Simulation summary

neptunium oxide NpO2 (space group Fm-3m), (110)-oriented surface, 9.4-Å-thick slab
functional: HISS
magnetic moment per atom: 1.00 μB/atom

wolframite-type GaTaO4
functional: WC
calculated max. energy gap near EF: 3.478 eV
calculated energy of the lowest unoccupied state relative to the highest occupied state: 3.478 eV
measured: band gap = 4.61 eV (powder, diffuse reflectance)

1T-PdTe2
functional: HSE12s
near-Fermi-level density of states (DOS, window half-width ≈ 0.4 eV): 0.359 states/eV per atom

intermetallic Au2SnBi (100) surface (space group Pmmn), 8.8-Å-thick slab
functional: r2SCAN+SOC
remark: doubtful
near-Fermi-level density of states (DOS, window half-width ≈ 0.2 eV): 0.475 states/eV per atom

intermetallic Sc5Al3 (space group I4/mmm)
functional: rMS-RPBEl
remark: doubtful: it includes the strain energy of another functional's geometry
ΔEf: -0.32 eV/atom

yttrium sulfide YS2 (space group C2/m), (010)-oriented surface, 4.3-Å-thick slab
functional: HSE06
E_vac − E_VBM: 6.02 eV

intermetallic Nb3V3Pt2 (10-10) surface (space group R32), 8.1-Å-thick slab
functional: HSE06
remark: doubtful: it includes the strain energy of another functional's geometry
γ_surf: 2.80 J m⁻²

Ta3Mn (space group Pm-3n), W substituting for Ta, 1 in 24
functional: r2SCAN+rVV10
substitution energy E_sub: -0.04 eV

intermetallic PdAl2 (space group Fm-3m), platinum-for-aluminum substitution, 1 of 32 replaced
functional: MS-PBEl
remark: doubtful: it includes the strain energy of another functional's geometry
substitution energy E_sub: 0.55 eV

rubidium sodium cadmium oxide RbNaCdO2 (space group C2/c), (001)-oriented surface, 4.8-Å-thick slab
functional: BEEF-vdW
remark: doubtful: it includes the strain energy of another functional's geometry
γ_surf: 0.42 J m⁻²

NbSn2Te2S2Se2 (space group Cm)
functional: HSE06+D3(BJ)
remark: doubtful: it includes the strain energy of another functional's geometry
ΔEf: -0.47 eV/atom

RuIr4 (space group R-3m), (10-11) surface, 9.3 Å film
functional: HSE06
workfunction: 5.23 eV